Computed values

| Compound | Space group | experiment | Theory | Result |
|---|---|---|---|---|
| Mg2O3Sr | Immm | - | r²SCAN0 | calculated minimum vertical gap between the valence and conduction bands 6.27 eV; ρ 4.25 g cm⁻³; formation energy with respect to competing phases 74 meV per atom |
| Bi3Ge3S3Se9Y | R3c | - | DFT-HSE06 | calculated minimum vertical gap between the valence and conduction bands 1.89 eV |
| Ba4Nb2O9 | P321 | - | DFT-HSE06 | calculated minimum vertical gap between the valence and conduction bands 5.25 eV |
| SbSiTe3 | P-31c | SbSiTe3 (R-3): band gap 0.6 eV (powder, optical absorption edge) | HSE06+D3 | calculated minimum vertical gap between the valence and conduction bands 0.71 eV; ρ 5.93 g cm⁻³; formation energy with respect to competing phases -23 meV per atom |
| As8BeCd2Zn | P-1 | - | DFT-HSE06 | calculated minimum vertical gap between the valence and conduction bands 0.95 eV |
| sodium aurate | C2/m | - | DFT-HSE06 | calculated minimum vertical gap between the valence and conduction bands 3.40 eV |
| MgSb2Se2Te2 | R-3m | - | DFT-HSE06 | calculated minimum vertical gap between the valence and conduction bands 0.76 eV |
| F4MoTl | P2_1/c | - | DFT-HSE06 | calculated minimum vertical gap between the valence and conduction bands 3.70 eV |